Ru2VN3 (P-6)
functional: DFT-PBEsol
mean atomic volume: 9.9 Å³ per atom

tin monoxide (SnO) (Pmn2_1), uniaxial strain ∥ [001]: +1%, transverse dimensions constant
functional: PBE+D3(BJ)
lowest zone-center optical phonon frequency (negative if imaginary): 95.58 cm-1

wurtzite zinc sulfide (P6_3mc), -2% equibiaxial strain in (0001)
functional: GLLB-SC
calculated band gap: 3.55 eV
lab value: unstrained ZnS (2H, P63mc): band gap = 3.91 eV (2 K, gap at Gamma)

CuIn5S8 thiospinel
functional: DFT-PBEsol
mean atomic volume: 21.7 Å³ per atom

BaPbH4 (P-6m2)
functional: DFT-PBE
DOS near EF (about ±0.2 eV): 0.048 states/eV per atom

BaLaGaO4 (I4mm), [001] axis strained uniaxially by +1.5%
functional: DFT-PBE
mean atomic volume: 14.7 Å³ per atom
lab value: unstrained BaLaGaO4 (P212121): volume = 15.42 Å³/atom (diffraction)

Ge3Si3N8 (P3)
functional: PET-OMAD-S (machine-learned potential)
remark: without LO-TO splitting
maximum zone-center phonon frequency (no LO-TO splitting): 961 cm-1

Hf2TiNb4N7 (Imm2)
functional: PET-MAD-S 1.6 (machine-learned potential)
mean atomic volume: 10.9 Å³ per atom

MgGePBi (R3m)
functional: DFT-PBE
mean atomic volume: 26.4 Å³ per atom

CdZnS2 (Pm), +0.75% equibiaxial strain in (001)
functional: PBE+D3(BJ)
conduction-band effective mass: 0.15 m_e

antifluorite magnesium germanide
functional: DFT-PBEsol
ρ: 3.118 g cm⁻³
average nearest-neighbour interatomic distance: 2.758 Å
lattice parameter along the a axis: 6.368 Å
average Ge-site bond length (8 nearest neighbors): 2.758 Å
lab value: density = 3.09 g/cm³ (cubic), a = 6.392 Å (fluorite type (C1))

HfTi2NbN4 (P4mm)
functional: PET-MAD-S 1.6 (machine-learned potential)
heat of formation: -1.75 eV per atom

CoPt2NiSi4 (Pm)
functional: DFT-r2SCAN
DOS near EF (about ±0.2 eV): 0.284 states/eV per atom

Sn3GeS2Se6 (P-3m1)
functional: PBE0@PBE
calculated minimum vertical band gap: 1.665 eV

Cd3ZnS4 (Cm), [100] axis strained uniaxially by +2.4%
functional: DFT-r2SCAN
calculated band gap: 1.66 eV

magnetite (Fe3O4) (Fd-3m)
functional: DFT-PBE
lattice parameter along the a axis: 8.402 Å
ρ: 5.186 g cm⁻³
average nearest-neighbour interatomic distance: 1.936 Å
lab value: a = 8.391 Å (spinel, synthetic), density = 5.24 g/cm³ (spinel, X-ray density)

Cd2SeTe (R-3m)
functional: WC
DOS near EF (about ±0.2 eV): 0.326 states/eV per atom
average electron speed at the Fermi level: 4.680 10⁵ m/s

Y2ScGaN4 (R3m), using the Y2ScInN4 cell parameters
functional: DFT-PBEsol
hole conductivity effective mass (directional harmonic mean): 0.605 m_e

Sn3Bi2 (P-3m1)
functional: DFT-PBE
heat of formation: 0.10 eV per atom

MgZnSc4O8 (F-43m)
functional: DFT-r2SCAN
lattice parameter along the a axis: 8.756 Å
ρ: 3.933 g cm⁻³
average nearest-neighbour interatomic distance: 2.051 Å
smallest first-neighbour distance of scandium: 2.112 Å
distance from scandium to the furthest atom in its first coordination sphere: 2.121 Å

Ba2ZnMoO6 (Fm-3m), at a pressure of 16 GPa
functional: DFT-PBE
remark: doubtful
lowest zone-center optical phonon frequency (negative if imaginary): 133.7 cm-1

tetradymite-type Sb2SeTe2
functional: DFT (LDA)
heat of formation: -0.20 eV per atom

BaHfInSi2 (Cmmm)
functional: DFT-PBE
mean atomic volume: 24.5 Å³ per atom

tin(II) bromide (SnBr2) (Pnma), -3.6% equibiaxial strain in (001)
functional: rev-vdW-DF2
distance from bromine to the furthest atom in its first coordination sphere: 2.932 Å
lattice strain perpendicular to the (001) planes: 5.269 %